With rSCAN, we obtain for Ge₅Si in I4̄m2 (ε_biax = +1.6% in the (001) plane) a cell volume per atom of 22.8 Å³/atom.
With GGA-PBEsol, we obtain for B₄N₂PAs in P3m1 a formation energy per atom of -0.11 eV/atom.
Calculations on MgHg₃ZnTe₅ in R3m (P = 6 GPa) with PBEsol+U (remark: doubtful: the gap is so narrow that the bands may be crossed or inverted) yield a calculated min. direct gap of 0.064 eV.
With GGA-PBEsol, we obtain for NbS (niobium monosulfide) in P6₃/mmc (wurtzite input cell) a ρ0 × λ (∥ c) of 5.344 10⁻¹⁶ Ω m² and a ΔE relative to the NiAs-type structure of 534.9 meV/atom.
With r²SCAN, we obtain for Be₃ZnTe₄ in P4̄3m a calculated band gap of 2.26 eV.
Calculations on TiTaNb₂N₄ in P4mm with GGA-PBEsol yield a lowest zone-center optical phonon frequency (negative if imaginary) of 95.15 cm-1.
Calculations on Rb₄HI₃ in Pm3̄m with GGA-PBEsol yield a bulk modulus B0 of 11 GPa.
With r²SCAN, we obtain for In₃AlP₄ in P4̄m2 a formation energy per atom of -0.46 eV/atom.
Calculations on Zr4SiC2P in P-6m2 with HSE yield a cell volume per atom of 15.8 Å³/atom.
With HLE16, we obtain for Ag₂CdSiS₃Se in Cm an average electronic part of the relative permittivity of 4.664 and a directionally averaged long-wavelength refractive index of 2.160.
With GGA-PBEsol, we obtain for YbCo₂ in Fd3̄m (ε_biax = +3% in the (001) plane) (remark: doubtful) a mean nearest-neighbour (NN) spacing of 2.592 Å, a minimum first-shell distance around Yb of 2.836 Å and a largest Yb–ligand distance in the first coordination shell of 3.059 Å.
With GGA-PBEsol, we obtain for SrBe₂P₂ in I4/mmm an effective mass of electrons of 0.37 m_0.
With SG4, we obtain for ZnTe in F-43m (+2.4% uniaxial strain along [110]) a strain energy Es of 2.930 meV/atom and a uniaxial stress (tension positive) of 1.450 GPa.
With GGA-PBEsol, we obtain for CsRbNa₂Ti₂O₆ in Amm2 (+3.6% strain along the [100] axis, no transverse cell relaxation) a static εr of 13.3.
With r²SCAN, we obtain for Fr₂Au₆SeS₃ in Cm a bulk modulus B0 of 12 GPa.
With PBEsol+D3(BJ), we obtain for Au₂CdSiTe₄ in I4̄2m a calculated band gap of 0.00 eV.
Calculations on Zr₃MoCN₃ in Amm2 with DFT-LDA yield a density of electronic states g(E) within roughly 0.2 eV on either side of the Fermi level of 0.352 states/eV per atom.
With r²SCAN, we obtain for BaZnBO3F in P-6 (+3% biaxial strain in the (11-20) plane) a calculated band gap of 4.03 eV. As measured, unstrained BaZnBO3F (P-6) has an optical gap of 5.56 eV (UV cut-off).
With DD-RSH-CAM, we obtain for AlB₂N₃ in P6₃mc a calculated band gap of 6.07 eV.
With PET-OMAD-S (machine-learned potential), we obtain for Zr5NbC2N4 in P-6m2 a lowest zone-center optical phonon frequency (negative if imaginary) of 76.73 cm-1.
With mBEEF, we obtain for MgCdAl4O8 in F-43m a calculated band gap of 4.51 eV.
With r²SCAN, we obtain for GaAl6Sb7 in I-4m2 (remark: without LO-TO splitting) a maximum zone-center phonon frequency (no LO-TO splitting) of 342 cm-1.
Calculations on LaTaN₂Te in P4mm with PET-OMat-S (machine-learned potential) yield a bulk modulus B0 of 106 GPa.
With SOGGA, we obtain for Nb₄Rh₄Bi₃Sb in P4̄3m a density of electronic states g(E) within roughly 0.4 eV on either side of the Fermi level of 1.176 states/eV per atom and a maximum spin magnetic moment on a single atom of 0.000 μB.
With GAM, we obtain for LuCoH6 in R-3m a formation energy per atom of 0.05 eV/atom.
With r²SCAN, we obtain for Sc₂SSe₂ in Immm (P = 2 GPa) a cell volume per atom of 22.5 Å³/atom.
With GGA-PBEsol, we obtain for TaMo₆ in R3̄m a density of electronic states g(E) within roughly 0.2 eV on either side of the Fermi level of 0.504 states/eV per atom, a G_VRH of 124.0 GPa, an E_VRH of 322.7 GPa, an elastic tensor component C11 of 429.2 GPa, an elastic tensor component C12 of 180.9 GPa and an elastic tensor component C13 of 202.6 GPa.
With r²SCAN, we obtain for Cd2Sn2AsP3 in C2 a cell volume per atom of 26.2 Å³/atom.
With PET-OMAD-S (machine-learned potential), we obtain for Ir₄Sb₄Se₃S in R3 (remark: without LO-TO splitting) a maximum zone-center phonon frequency (no LO-TO splitting) of 339 cm-1.
Calculations on TaNi₂B₂ in I4/mmm with r²SCAN yield a formation energy per atom of -0.55 eV/atom.
Calculations on SrCa₂NAs in P4/mmm with mBEEF yield a formation energy per atom of -1.10 eV/atom.
Calculations on Fe₆SnSi in P4/mmm with SOGGA11 yield a net spin moment of 1.44 μB per atom.